compound	symmetry	system	experiment	theory	remark	result
RbAgH2Br4	I222	O substituting for Br, 1 in 16	-	GGA-PBEsol	-	total magnetic moment per cell 1 μ_B; maximum local spin moment 0.292 μ_B
MgCdZn3O5	Cm	V_O[0] defect (site 4 of 5), 30-atom simulation cell, with respect to the elemental phases	-	HSE06	doubtful: it includes the strain energy of another functional's geometry	defect formation energy 3.44 eV
Mn2Fe3Pd	C2/m	-	-	MACE-MPA-0 (machine-learned potential)	without LO-TO splitting	ω_max(Γ) 209 cm-1
IrRh3Cu3	P63/m	(0001) surface, 8.6 Å film	-	GGA-PBEsol	-	average DOS within approximately ±0.2 eV of the Fermi level 1.189 states/eV per atom
MgPd3Au3	P63/m	(10-10) surface, 12.8 Å film	-	vdW-DF3-opt2	-	average DOS within approximately ±0.2 eV of the Fermi level 0.314 states/eV per atom
AlNbO4	I41md	-	-	vdW-DF2	doubtful: it includes the strain energy of another functional's geometry	formation energy from the elements -3.15 eV per atom
HfTa2Mn3	-	thin (110)-oriented layer, thickness ≈ 9 Å	-	PBEsol+DMFT	-	largest long-lived d-shell local moment in the paramagnetic state 1.153 μ_B; largest unscreened (instantaneous) d-shell local moment 2.256 μ_B; quasiparticle mass enhancement 1.747
bcc V	-	-	-	r²SCAN	-	average DOS within approximately ±0.4 eV of the Fermi level 1.606 states/eV per atom
CoAl2	P4/mmm	Pb_Al defect, 1 out of 16	-	optB88-vdW	-	average DOS within approximately ±0.4 eV of the Fermi level 0.489 states/eV per atom
tetragonal Zn2TiO4	-	Mo_Ti defect, 1 out of 4	-	r²SCAN	doubtful: two programs disagree under PBEsol	maximum local spin moment 1.620 μ_B
Hf3Si2	P4/mbm	-	-	BEEF-vdW	-	average DOS within approximately ±0.4 eV of the Fermi level 0.668 states/eV per atom
TiMnRhGe	F-43m	(110) surface plane, 12.6 Å thin film	-	GGA-PBEsol	-	theoretical E_gap 0.00 eV
CaIrAl4Si2	P4/mmm	-	-	GGA-PBEsol	-	average DOS within approximately ±0.4 eV of the Fermi level 0.222 states/eV per atom
TiRuSi	Pnma	Nb_Ti defect, 1 out of 8	-	PET-OMAD-S (machine-learned potential)	-	substitution energy 0.35 eV
V5RhPt4	P4/mmm	-	-	AM05	doubtful: it includes the strain energy of another functional's geometry	formation energy from the elements -0.53 eV per atom
GaAl3N4	Cc	-	Al0.75Ga0.25N (alloy, wurtzite, P63mc): band gap = 5.25 eV (film, 300 K, deep-UV photoluminescence)	MS-B86bl	-	theoretical maximum gap around the Fermi energy 3.559 eV; theoretical ε(lowest unoccupied) − ε(highest occupied) 3.559 eV